DFT results

ZnAg2Sc3 (space group P4/mmm)
functional: r2SCAN
cell volume per atom: 19.4 Å^3/atom

TcLiNaBr6 (space group P-31c)
functional: r2SCAN+rVV10
cell volume per atom: 26.9 Å^3/atom

TaRu2Pd (space group P4/mmm)
functional: r2SCAN
cell volume per atom: 14.7 Å^3/atom

Ga3Fe5 (space group Cmmm)
functional: r2SCAN
cell volume per atom: 12.7 Å^3/atom

HgCrMoF6 (space group P-31c)
functional: r2SCAN+U
cell volume per atom: 21.8 Å^3/atom

U2Mn12P7 (space group P-6)
functional: r2SCAN
cell volume per atom: 14.0 Å^3/atom

Na5MnI8 (space group Cmmm)
functional: r2SCAN+U+rVV10
cell volume per atom: 35.3 Å^3/atom

In2La5Te2 (space group Cmce)
functional: r2SCAN+rVV10
cell volume per atom: 33.2 Å^3/atom

Cs4U(SCN)8 (space group P4/n)
functional: r2SCAN+rVV10
cell volume per atom: 26.3 Å^3/atom

RhNi2Te6 (space group P-31m)
functional: r2SCAN+rVV10
cell volume per atom: 23.2 Å^3/atom

Ba4Ga3Si (space group Pmm2)
functional: r2SCAN
cell volume per atom: 34.8 Å^3/atom

PtCo2Nb2 (space group P4/mbm)
functional: r2SCAN
cell volume per atom: 14.1 Å^3/atom

Cu3Hf2Sc3 (space group Immm)
functional: r2SCAN
cell volume per atom: 18.4 Å^3/atom

HfAsTe (space group Immm)
functional: r2SCAN
cell volume per atom: 22.5 Å^3/atom

Cr7Nb6 (space group R-3m)
functional: r2SCAN
cell volume per atom: 14.8 Å^3/atom

Al2Pd2Y (space group I4/mmm)
functional: r2SCAN
cell volume per atom: 18.5 Å^3/atom

K3CuCd2F9 (space group C2/m)
functional: r2SCAN
cell volume per atom: 15.3 Å^3/atom

Al6Zn2Ba (space group P4/mmm)
functional: r2SCAN
cell volume per atom: 19.9 Å^3/atom

ZrSc4Y (space group Amm2)
functional: r2SCAN
cell volume per atom: 25.8 Å^3/atom

Ba6Te5S (space group C2/m)
functional: r2SCAN+rVV10
cell volume per atom: 41.3 Å^3/atom

Heusler AlHfPd2
functional: r2SCAN
cell volume per atom: 16.3 Å^3/atom

PdSc3N (space group Pm-3m)
functional: r2SCAN
cell volume per atom: 16.7 Å^3/atom

C6H8Cl2N2Pt (space group P2/c)
functional: r2SCAN+rVV10
cell volume per atom: 11.2 Å^3/atom
expt.: volume 11.66 Å³/atom (296 K, diffraction)

RbPoO3H (space group P-1)
functional: r2SCAN
cell volume per atom: 17.0 Å^3/atom